Computed values

| Compound | Space group | Case | expt. | Method | Result |
|---|---|---|---|---|---|
| pyrochlore Hg2Nb2O7 | - | - | - | HSE06 with spin-orbit coupling where it matters, at 300 K | HSE06 electron DOS mass 0.29 mₑ |
| monoclinic gadolinium silver bromide GdAg3Br6 (10-1) | C2, #5 | - | - | r2SCAN+rVV10 | CO adsorption energy E_ads from the exchange-correlation functional used in this trial -0.664 eV; bond length of adsorbed CO 1.126 angstrom |
| rhombohedral intermetallic Li3Ni2In3 | R3m, #160 | - | - | DFT-r2SCAN | ΔH_f -0.26 eV/atom |
| MgCu4Sn-type GdMgNi4 (111) | - | - | - | RPBE | RPBE-calculated oxygen adsorption energy ΔE_O* -1.36 eV; DFT-RPBE OH adsorption energy -1.40 eV; RPBE adsorption energy of O relative to that of OH 0.04 eV |
| rhombohedral Tl2TiTeO6 | R3, #146 | - | - | r2SCAN+rVV10 | density ρ 6.81 g/cc; formation energy ΔE_cp relative to the most competing phases -12 meV atom⁻¹; E_coh per atom 4.68 eV/atom |
| cubic Co10GeB3 | Fm-3m, #225 | Al at infinite dilution | - | DFT-r2SCAN | ΔH_sol(Al) -1.07 eV; solution enthalpy ΔH_sol of Al at the solid solubility limit 0.00 eV; ΔV_rel(Al) 0.8 Å3 |
| YPdAg | Cmcm | (130) surface | - | DFT-r2SCAN | r²SCAN adsorption energy of H -0.494 eV; CO adsorption energy (r2SCAN) -1.27 eV; ΔE(H*) − ΔE(CO*) computed with r2SCAN 0.78 eV |
| cubic intermetallic Hf2ReAg | Fm-3m, #225 | - | - | DFT-r2SCAN | ΔH_f -0.19 eV/atom |
| Heusler MgNi2In (110) | - | - | - | RPBE | RPBE-calculated hydrogen adsorption energy ΔE_H* -0.492 eV; DFT-RPBE CO adsorption energy -1.43 eV; RPBE adsorption energy of H relative to that of CO 0.94 eV |
| monoclinic AsSe2 | C2, #5 | vacant As site | - | the study of a defect in HSE06 (with r2SCAN+rVV10's lattice and size correction) | acceptor transition level of the defect above the valence band maximum (HSE06) 1.12 eV; distance of the deepest V_As transition level from the closest band edge in HSE06 0.67 eV; HSE06 donor charge transition level below the conduction band minimum 0.67 eV |
| Ti3FeNi12 | P-6m2 | - | - | DFT-r2SCAN | largest atomic magnetic moment 3.35 Bohr magnetons; magnetization 0.35 T; absolute spin polarisation at the Fermi level 74 %; energetic preference for ferromagnetism over the lowest-lying alternative ordering 16 meV per magnetic atom |
| L21 Ni2CuSb | - | - | - | DFT-r2SCAN | net spin moment 0.00 Bohr magnetons per atom |
| orthorhombic zirconium platinum carbide Zr3PtC | Cmcm, #63 | - | - | DFT-r2SCAN | lowest energy change on exchanging the positions of two dissimilar atoms 3.85 eV |
| monoclinic titanium niobium carbide Ti5NbC4 (101) | C2/m, #12 | - | - | DFT-r2SCAN | electron work function 4.11 eV |
| monoclinic Cd2Ge2AsP3 | C2, #5 | interstitial Se atom | - | r2SCAN, against HSE06's band edges | donor transition level below the conduction band minimum 1.27 eV; ionization energy of the deepest defect level, measured from the nearer band edge 0.07 eV |
| orthorhombic scandium zinc telluride Sc6ZnTe2 (001) | Pnma, #62 | - | - | r2SCAN+rVV10 | surface energy γ 1.15 J/m² |
| monoclinic Ag2HgSiSe2S2 | C2, #5 | - | - | DFT-HSE06 | calculated direct gap E_g^dir 1.43 eV |
| hexagonal intermetallic LaAl5 | P6/mmm, #191 | - | - | DFT-r2SCAN | density ρ 3.79 g/cc; formation energy ΔE_cp relative to the most competing phases 36 meV atom⁻¹; E_coh per atom 3.93 eV/atom; N(E_F) 0.49 per eV per atom |
| orthorhombic PdGeSb | Pbca, #61 | - | - | r2SCAN+rVV10 | ΔH_f -0.30 eV/atom |
| monoclinic Ag2Ga2SeS3 | C2, #5 | - | - | DD-RSH-CAM with spin-orbit coupling | calculated difference between the lowest direct and fundamental band gaps (E_dir − E_g) in DD-RSH-CAM 0.00 eV |
| parakeldyshite (Na2ZrSi2O7) | P-1 | - | - | DFT-HSE06 | calculated electronic band gap 6.51 eV |
| rhombohedral intermetallic Sc2Fe3Ir | R-3m, #166 | - | - | DFT-r2SCAN | rigidity modulus 79 GPa; modulus of elasticity 200 GPa |
| rhombohedral Al6C3N2 | R-3m, #166 | - | volume = 11.08 Å³/atom (diffraction) | DFT-r2SCAN | cell volume per atom 11.2 Å³ per atom |
| SmZrPt6 | P4/mmm | (001) surface | - | DFT-r2SCAN | surface energy γ 1.83 J/m² |